{"formula": "KLaCrO₄", "sg": "I4mm, #107", "xc": "PBE", "magnetic moment [μB per atom]": 0.29}
{"formula": "ordered In₀.₅Ga₀.₅S₀.₂₅Se₀.₇₅", "sg": "P3m1, #156", "xc": "HSE06", "calculated VBM–CBM gap [eV]": 1.40}
{"formula": "TiSn2Se6", "case": "sheet, +1.5% uniaxial strain along a shortest lattice vector", "xc": "PBEsol", "calculated VBM–CBM gap [eV]": 0.00}
{"formula": "Mo2S3Te", "sg": "P3m1", "xc": "rev-vdW-DF2", "cell parameter a [Å]": 3.257, "c-axis lattice parameter [Å]": 25.47, "ρ [g/cm³]": 5.899, "mean nearest-neighbor separation [Å]": 2.470}
{"formula": "TaV₄WC₆", "sg": "P6̄, #174", "case": "+1.6% (0001) biaxial strain", "xc": "r2SCAN", "cell parameter a [Å]": 5.090, "c-axis lattice parameter [Å]": 5.414, "ρ [g/cm³]": 8.757, "mean nearest-neighbor separation [Å]": 2.155, "min. W–1NN distance [Å]": 2.152, "first-shell W bond distance (max.) [Å]": 2.152}
{"formula": "ZrHfGeN", "sg": "R3m, #160", "xc": "PET-OMat-S (machine-learned potential)", "volume per atom [A^3/atom]": 15.8}
{"formula": "Sn₂GeSe₃", "sg": "P3̄m1, #164", "xc": "AM05", "volume per atom [A^3/atom]": 25.3}
{"formula": "lanthanum lutetium oxide", "sg": "P3m1, #156", "case": "-1.6% (0001) biaxial strain", "xc": "PBE", "wavenumber of the lowest-lying optical phonon at the Brillouin zone centre (negative if imaginary) [cm⁻¹]": 94.20}
{"formula": "FeNiF₄", "sg": "Cmmm, #65", "xc": "PBEsol", "average DOS within approximately ±0.2 eV of the Fermi level [states/eV per atom]": 0.635, "spin polarization near EF [%]": -100, "max. atomic spin moment ms [Bohr magnetons]": 3.518}
{"formula": "HfZr2TiO8", "sg": "C222", "xc": "PBE", "remark": "doubtful: it includes the strain energy of another functional's geometry", "formation energy [eV per atom]": -3.36}
{"formula": "orthorhombic barium titanium oxide", "case": "+1.2% (001) biaxial strain", "xc": "rigid-ion Morse (force field)", "remark": "doubtful", "volume per atom [A^3/atom]": 13.0, "experiment": "unstrained BaTiO3 (Amm2): volume = 12.85 Å³/atom (diffraction)"}
{"formula": "ordered Hf₀.₇₅Ti₀.₂₅O₂", "sg": "I4̄2m, #121", "xc": "PBE", "me* [m0]": 3.00}
{"formula": "ordered Sn₀.₁₂₅Si₀.₈₇₅C", "sg": "R3m, #160", "case": "+1% (0001) biaxial strain", "xc": "PET-OMAD-S (machine-learned potential)", "strain-induced change in total energy [meV per atom]": 3.546, "average of the two in-plane principal stresses (tension taken as positive) [GPa]": 5.003}
{"formula": "ordered Cd₀.₅Zn₀.₅S", "sg": "R3m, #160", "xc": "PET-OMAD-S+D3(BJ) (machine-learned potential)", "volume per atom [A^3/atom]": 21.3}
{"formula": "HfPtSi", "sg": "F4̄3m, #216", "xc": "r2SCAN", "volume per atom [A^3/atom]": 18.7, "experiment": "HfPtSi (Pnma): volume = 15.91 Å³/atom (diffraction)"}
{"formula": "alpha-Sn", "sg": "Fd-3m", "xc": "PBEsol", "ν_VRH": 0.275, "Vickers hardness (empirical model) [GPa]": 3.398, "polycrystalline longitudinal sound velocity [km s⁻¹]": 3.574, "transverse wave speed cT in a polycrystalline solid [km s⁻¹]": 1.990, "θD from the mean sound velocity [K]": 202.3, "experiment": "Debye temperature = 210 K (gray, calorimetric, low-temperature limit); Sn (I41/amd): longitudinal speed of sound = 3.32 km/s (293 K, isotropic solid), transverse speed of sound = 1600 m/s (298 K, approximate typical value); Sn (beta (white tin), I41/amd): Poisson's ratio = 0.33; Sn (body-centred tetragonal, I41/amd): Knoop hardness = 7 kgf/mm², or 0.069 GPa"}
{"formula": "Mn₃ZnN", "sg": "Pm3̄m, #221", "xc": "PBE", "remark": "not the ground state; doubtful", "ρ [g/cm³]": 7.492}
{"formula": "Ta8C3N5", "sg": "Pmm2", "case": "Pmm2 order with 46% unlike pairs", "xc": "LDA", "remark": "doubtful: it includes the strain energy of another functional's geometry", "configurational energy relative to the ordered Pmmm structure containing 58% unlike pairs [meV per atom]": 9.838}
{"formula": "GaB₂N₂As", "sg": "P3m1, #156", "case": "at a pressure of 10 GPa", "xc": "PET-OMat-S (machine-learned potential)", "volume per atom [A^3/atom]": 10.1}
{"formula": "Au₃Cd", "sg": "Pm3̄m, #221", "case": "at a pressure of 3 GPa", "xc": "vdW-DF-C09", "remark": "without LO-TO splitting", "highest optical phonon frequency at Γ [cm⁻¹]": 171}
{"formula": "BaPaO₃", "sg": "Pm3̄m, #221", "xc": "r2SCAN", "max. atomic spin moment ms [Bohr magnetons]": 0.720}
{"formula": "MoFeCo₂P₂", "sg": "P6̄2m, #189", "case": "uniaxial strain ε = +2% along [0001]", "xc": "SevenNet-0 (machine-learned potential)", "strain-induced change in total energy [meV per atom]": 1.738, "tension-positive uniaxial stress [GPa]": 2.467}
{"formula": "Heusler Ni₂MnIn", "xc": "optB86b-vdW", "average DOS within approximately ±0.2 eV of the Fermi level [states/eV per atom]": 0.690, "average electron speed at the Fermi level [10⁵ m/s]": 4.626, "spin polarization near EF [%]": -33.81, "max. atomic spin moment ms [Bohr magnetons]": 3.512, "experiment": "ordered moment = 3.7 μB (for Mn, 15 K, XMCD)"}
{"formula": "ordered Hf₀.₅Ti₀.₅O₂", "sg": "P4̄m2, #115", "case": "at a pressure of 5 GPa", "xc": "PBE", "volume change [%]": -2.947}